{"compound": "Al₅C₃N", "space_group": "P6₃mc, no. 186", "method": "r2SCAN", "density [g/cm³]": 3.02, "energy above competing phases [meV/atom]": 54, "cohesive energy [eV/atom]": 5.55, "experiment": "density 3.039 g/cm³ (X-ray density, X-ray diffraction)"}
{"compound": "Hf5GaTe2", "space_group": "I4/mcm", "method": "PBE", "energy of formation [eV/atom]": -0.44}
{"compound": "intermetallic ZrRh₇", "space_group": "Fm3̄m, no. 225", "method": "r2SCAN", "energy of formation [eV/atom]": -0.37}
{"compound": "potassium gold selenide KAuSe₂", "space_group": "Pmmm, no. 47", "method": "HSE06", "theoretical least direct gap [eV]": 1.39}
{"compound": "lead hafnium chloride PbHfCl₆", "space_group": "Amm2, no. 38", "method": "r2SCAN+rVV10", "energy of formation [eV/atom]": -1.76}
{"compound": "barium lead bromide BaPbBr₄", "space_group": "P321, no. 150", "method": "r2SCAN+rVV10", "energy of formation [eV/atom]": -1.79}
{"compound": "Mg₂Al₂SbN₅", "space_group": "P1, no. 1", "method": "r2SCAN+rVV10", "net moment [μB/atom]": 0.00}
{"compound": "Sr3CaSiI4", "space_group": "C2/m", "method": "r2SCAN+rVV10", "volume [Å³/atom]": 39.5}
{"compound": "K₃SeS₂", "space_group": "Immm, no. 71", "method": "r2SCAN+rVV10", "volume [Å³/atom]": 33.2}
{"compound": "Lu₃SeSF₅", "space_group": "P6₃mc, no. 186", "method": "HSE06", "theoretical least direct gap [eV]": 3.24}
{"compound": "UBN₂", "space_group": "P2₁/m, no. 11", "method": "r2SCAN", "largest atomic moment [μB]": 1.81, "magnetisation [T]": 0.00, "size of the spin polarisation at Fermi level [%]": 0.0, "lead of parallel spins over the best other order [meV per magnetic atom]": -18}
{"compound": "Cs2LiAcBr6", "space_group": "Fm-3m", "method": "r2SCAN, of the electrons alone", "refractive index": 1.732, "birefringence": 0.000}
{"compound": "NaMnCl₃ (sodium manganese trichloride)", "space_group": "P6₃22, no. 182", "method": "r2SCAN+U", "largest atomic moment [μB]": 4.54, "magnetisation [T]": 0.00, "lead of parallel spins over the best other order [meV per magnetic atom]": -20}
{"compound": "LaTi2Ga4", "space_group": "I4/mmm", "method": "r2SCAN", "density [g/cm³]": 6.47, "energy above competing phases [meV/atom]": 102, "cohesive energy [eV/atom]": 4.07, "states at Fermi level [per eV per atom]": 0.56}
{"compound": "RbFeCl₄ (rubidium tetrachloroferrate(III))", "space_group": "I4₁/a, no. 88", "method": "r2SCAN+U", "volume [Å³/atom]": 31.4, "experiment": "RbFeCl4 (Pnma): volume 31.08 Å³/atom (293 K, diffraction)"}
{"compound": "LiMnGeF₇", "space_group": "P3, no. 143", "method": "r2SCAN+rVV10", "energy of formation [eV/atom]": -2.88}
{"compound": "NbB₂ (niobium diboride)", "space_group": "R3̄m, no. 166", "method": "r2SCAN", "energy of formation [eV/atom]": -0.68, "experiment": "NbB2 (P6/mmm): formation enthalpy -247 kJ/mol, or -0.854 eV/atom (298 K, oxygen bomb calorimetry)"}
{"compound": "cobalt vanadium selenide Co₃VSe₄", "space_group": "P4̄3m, no. 215", "system": "double counting: fixed, kelvin: 600", "method": "PBEsol+DMFT at 600 K with a fixed double counting", "magnetic ions' share of the states at the poorer edge of the gap by DMFT, taken as 0 if there is no gap or a wide band sets it [%]": 0.0, "mean lasting moment of the Co atoms by DMFT [μB]": 1.7}
{"compound": "Li₂Mn₂OSe₂", "space_group": "I4/mmm, no. 139", "method": "r2SCAN+rVV10", "volume [Å³/atom]": 16.1}
{"compound": "intermetallic Th₃Ni₂RhAl₃", "space_group": "P6̄2m, no. 189", "system": "non-spin-polarized", "method": "r2SCAN", "shear modulus [GPa]": 41, "Young's modulus [GPa]": 109}
{"compound": "brucite-type manganous hydroxide", "method": "PBE", "energy of formation [eV/atom]": -1.09, "experiment": "formation enthalpy -693.5 kJ/mol (298 K)"}
{"compound": "Mn3O4", "space_group": "I41/amd", "method": "r2SCAN+U+rVV10", "energy of formation [eV/atom]": -2.06, "experiment": "formation enthalpy -1387 kJ/mol (hausmannite, 298.15 K)"}
{"compound": "magnesium ruthenium iridium silicide MgRuIrSi", "space_group": "F4̄3m, no. 216", "method": "r2SCAN", "volume [Å³/atom]": 13.2}
{"compound": "cesium cobalt gallium oxide Cs₂CoGaO₄", "space_group": "P1, no. 1", "method": "r2SCAN+rVV10", "energy of formation [eV/atom]": -1.75}
{"compound": "PbBiO2Cl", "space_group": "P4/mmm", "method": "HSE06", "theoretical band gap [eV]": 1.99, "experiment": "PbBiO2Cl (alloy, I4/mmm): band gap 2.55 eV (optical absorption edge)"}
{"compound": "zinc iridium sulfide ZnIr₂S₄", "space_group": "Fd3̄m, no. 227", "method": "r2SCAN", "density [g/cm³]": 7.69, "energy above competing phases [meV/atom]": 3, "cohesive energy [eV/atom]": 4.57}
{"compound": "Na2MgMnSe4", "space_group": "P21/m", "method": "r2SCAN", "share of Se p in the states at the Fermi level [%]": 80}
{"compound": "Bi3SbTe3", "space_group": "R3m", "method": "r2SCAN+D3", "volume [Å³/atom]": 34.0}
{"compound": "potassium indium phosphide KInP", "space_group": "C2/m, no. 12", "method": "r2SCAN+rVV10", "energy of formation [eV/atom]": -0.54}
{"compound": "barium palladium iodide Ba₂PdI₄", "space_group": "P4/mmm, no. 123", "method": "r2SCAN+rVV10", "net moment [μB/atom]": 0.00}
{"compound": "yavapaiite-type BaMo(PO₄)₂", "method": "a test of r2SCAN+U's magnetic order (no splitting calculated)", "mean altermagnetic splitting in HSE06 [eV]": 0.000}
{"compound": "BC₄N", "space_group": "P3m1, no. 156", "method": "r2SCANh", "theoretical band gap [eV]": 4.03}